First-principles data

With r2SCAN+D4, we obtain for monoclinic AlMo3Si2ON8H3 (Cm) an average volume per atom of 9.5 Å³/atom.
Calculations on trigonal AuI (P3221) with r²SCAN yield an average volume per atom of 36.1 Å³/atom. When AuI (P42/ncm) is measured, the volume is 32.48 Å³/atom (diffraction).
With r²SCAN, we obtain for orthorhombic Ta5NbIr4Pt2Al4Sb2 (C222) an average volume per atom of 18.7 Å³/atom.
Calculations on Sr4Zn2Ta2O11 (Cm) with r²SCAN yield an average volume per atom of 13.5 Å³/atom.
Calculations on tetragonal W2Si (P4/mmm) with r²SCAN yield an average volume per atom of 14.7 Å³/atom.
Calculations on monoclinic FeTi3TaO10 (C2/m) with r2SCAN+U yield an average volume per atom of 11.8 Å³/atom.
Calculations on orthorhombic ZnInAsTe (Pmn21) with r2SCAN+rVV10 yield an average volume per atom of 28.1 Å³/atom.
Calculations on Ba2N (P-3m1) with r2SCAN+rVV10 yield an average volume per atom of 34.6 Å³/atom. Measurements on Ba2N (R-3m) find a volume of 35.03 Å³/atom (293 K, diffraction).
With r²SCAN, we obtain for Fe18CoGa4Te4 (P4/mmm) an average volume per atom of 15.0 Å³/atom.
With r²SCAN, we obtain for hexagonal SnTaN2 (P63/mmc) an average volume per atom of 13.8 Å³/atom.
Calculations on hexagonal BPH (P63mc) with r²SCAN yield an average volume per atom of 11.8 Å³/atom.
With r²SCAN, we obtain for rhombohedral BaTi8Sn7O24 (R3) an average volume per atom of 15.9 Å³/atom.
With r²SCAN, we obtain for rhombohedral Ti2In2N (R-3m) an average volume per atom of 16.4 Å³/atom.
With vdW-DF3-opt2, we obtain for trigonal Bi2Se3 (P321) an average volume per atom of 30.2 Å³/atom. In the lab, Bi2Se3 (R-3m) shows a volume of 28.38 Å³/atom (diffraction).
With HSE06, we obtain for tetragonal LiBS2 (I-42d) an average volume per atom of 14.6 Å³/atom.
With r²SCAN, we obtain for Ta2FeRu3Al2 (P-4m2) an average volume per atom of 14.1 Å³/atom.
Calculations on KCo4Ga6 (Cmmm) with r²SCAN yield an average volume per atom of 17.1 Å³/atom.
Calculations on triclinic MnSn3 (P-1) with r²SCAN yield an average volume per atom of 24.2 Å³/atom.
With r2SCAN+D4, we obtain for Lu2Te3 (C2/m) an average volume per atom of 33.1 Å³/atom.
Calculations on trigonal Mo2N3 (P-3m1) with r2SCAN+rVV10 yield an average volume per atom of 9.6 Å³/atom.
With r2SCAN+rVV10, we obtain for orthorhombic Sc3As2S (Immm) an average volume per atom of 19.4 Å³/atom.
Calculations on tetragonal BeAlGeN3 (P-421m) with HSEsol yield an average volume per atom of 9.5 Å³/atom.
With r2SCAN+rVV10, we obtain for MgZnAs2 (Pca21) an average volume per atom of 20.7 Å³/atom.
Calculations on orthorhombic CuMgZn10S11Cl (Pmc21) with r2SCAN+rVV10 yield an average volume per atom of 19.6 Å³/atom.
With r²SCAN, we obtain for cubic Ti3InB (Pm-3m) an average volume per atom of 16.1 Å³/atom.
Calculations on orthorhombic perovskite CeRhO3 with r2SCAN+U yield an average volume per atom of 12.3 Å³/atom.
Calculations on trigonal PdSi9 (P-3m1) with r²SCAN yield an average volume per atom of 19.6 Å³/atom.
With r2SCAN+rVV10, we obtain for monoclinic TaW17MoS35 (Cm) an average volume per atom of 18.0 Å³/atom.
With r²SCAN, we obtain for YCuSn (P63mc) an average volume per atom of 21.5 Å³/atom.
Calculations on monoclinic Cs2LiMgAsTe (P21/m) with r2SCAN+rVV10 yield an average volume per atom of 32.2 Å³/atom.
With r2SCAN+U, we obtain for BiCuO3 (R3c) an average volume per atom of 11.8 Å³/atom.
Calculations on wurtzite GaSb with r2SCAN+rVV10 yield an average volume per atom of 28.4 Å³/atom.